PBEsol gives Pt substituting for Fe in NbFeNiGa (I-4m2) (1 in 8) a unit cell dimension a of 3.867 Å, a length of lattice vector c of 6.921 Å, an average distance from the impurity site to the 12 nearest atoms of 2.696 Å and a relative change in mean atomic volume of 1.636 %.
r2SCAN gives the (101) surface of Ba3Ca4 (I4/mmm) (9.2 Å film) an average nearest-neighbor distance of 3.950 Å, a vertical distance between the film's topmost and bottommost nuclei of 8.419 Å and a minimum interatomic distance of 3.756 Å.
r2SCAN+SOC predicts that Bi₃Ca₉N₂ (#164) has a DOS near EF (about ±0.4 eV) of 0.379 states/eV per atom.
HSE06 gives a (010) slab of ZrSr₂O₄ (#55) (15.3 Å thick film) a VBM depth below vacuum of 5.19 eV.
r2SCAN predicts that Cd substituting for Zn (site 1 of 2) in Zn (R-3m) (3.7% Cd) (remark: doubtful: the k-mesh, or the interpolation on it, may be too coarse) has a unit cell dimension a of 2.603 Å, a length of lattice vector c of 22.93 Å, an average distance from the impurity site to the 12 nearest atoms of 2.865 Å and a relative change in mean atomic volume of 5.251 %.
PBEsol+D3 predicts that Si substituting for N in H6NC2OCl (P21/m) (1 in 4) has a total spin moment ms of the cell of 1 Bohr magnetons and a largest atomic spin magnetic moment of 0.188 Bohr magnetons.
MACE-MPA-0 (machine-learned potential) predicts that the neutral V_O defect (site 2 of 2) in LaSrAs₂O₈ (#82) (24-site supercell, all Δμ = 0 relative to the elemental phases) has a formation enthalpy of -0.62 eV.
r2SCAN predicts that AgAuScY (#216) has a unit cell dimension a of 7.007 Å.
HSE06 gives the neutral Cᵢ defect in Zn₇Pt (#225) (32-atom cell, Zn-rich growth conditions) (remark: doubtful: it includes the strain energy of another functional's geometry) a formation enthalpy of 3.44 eV.
PBEsol predicts that the Sc_Ti defect in Ir₃TiCa₂ (#194) (1 out of 6) has a unit cell dimension a of 5.553 Å, a length of lattice vector c of 8.021 Å, an average distance from the impurity site to the 6 nearest atoms of 2.666 Å and a relative change in mean atomic volume of 0.803 %.
PBEsol predicts that galena (lead sulfide) (#225) has an average volume per atom of 25.6 Å³ per atom. Experimentally, it has a volume of 26.06 Å³/atom (250 K, diffraction).
SevenNet-0+D3(BJ) (machine-learned potential) gives Ti₂ZrHfMg₄O₁₂ (#146) a bulk modulus B of 165 GPa.
r2SCAN+D3(BJ)-ATM gives the (101) surface of TiAu2 (I4/mmm) (9.5 Å film) a total magnetic moment per atom of 0.32 μB/atom.
HSE06 predicts that a (10-10) slab of Ta₂C (tantalum hemicarbide) (#162) (12.4 Å thick film) has a DOS near EF (about ±0.2 eV) of 0.393 states/eV per atom.
PBEsol gives MnMoV₆ (#65) a computed energy gap of 0.00 eV.
r2SCAN predicts that Co₆Mn₂TiAs₆ (#148) has a total magnetic moment per atom of 0.68 μB/atom.
PBEsol gives the neutral Ni_Pd defect in NiPdSr₆ (#163) (32-site supercell, all Δμ = 0 relative to the elemental phases) a formation enthalpy of 1.39 eV.
HISS predicts that InAuPd₂ (#123) has a DOS near EF (about ±0.4 eV) of 0.168 states/eV per atom.
r2SCAN gives the Co_Ni defect in NiRu₂ (#63) (1 out of 12) a substitutional energy of 0.26 eV.
r2SCAN predicts that the Sb_Cu defect in Cu₂O (cuprous oxide) (#224) (1 out of 16) has a substitutional energy of 1.15 eV.
MGGAC gives Al₆Zn₂Ni (#189) a DOS near EF (about ±0.2 eV) of 0.240 states/eV per atom.
r2SCAN+SOC gives Mo₂VC₂ (#166) a DOS near EF (about ±0.2 eV) of 0.527 states/eV per atom.
HSE06 gives IrCs₃F₆ (#12) a minimum interatomic distance of 2.015 Å.
WC predicts that the (100) surface of CoPt3 (I4/mmm) (5.7 Å film) has an E_vac − EF of 5.17 eV.
mBEEF gives the S_O defect (next to 2 Sb) in AlBa₃Sb₂O₉ (#164) (1 out of 18) (remark: doubtful: it includes the strain energy of another functional's geometry) a substitutional energy of 4.04 eV.
HSEsol gives a (100) slab of Sc₂Ba₂Sb₂P (#139) (12.3 Å thick film) an E_vac − EF of 2.80 eV.
LDA predicts that a (110) slab of GaFe₂Ti₃ (#123) (8.2 Å thick film) has an E_vac − EF of 4.52 eV.
PBEsol gives the neutral Y_Pt defect (4-fold site) in Pt₃CrY₂Si₄ (#115) (supercell size: 30 atoms) a DOS near EF (about ±0.4 eV) of 0.451 states/eV per atom, a spin polarisation near the Fermi level of -7.92 %, a total spin moment ms of the cell of 8.156 Bohr magnetons and a largest atomic spin magnetic moment of 2.389 Bohr magnetons.
r2SCAN+D3(BJ) gives a (100) slab of Sc₅S₂ (#15) (14.5 Å thick film) a DOS near EF (about ±0.2 eV) of 0.974 states/eV per atom.
HISS predicts that a (11-20) slab of GaMg₃ (#187) (9.5 Å thick film) has an E_vac − EF of 3.50 eV.
HSE06 gives an isolated sheet of TlCaBr₃ (#11) (layer number N = 1) a computed energy gap of 4.74 eV.
HSE06 gives PtRu₆Ta₅ (#71) a DOS near EF (about ±0.4 eV) of 0.350 states/eV per atom.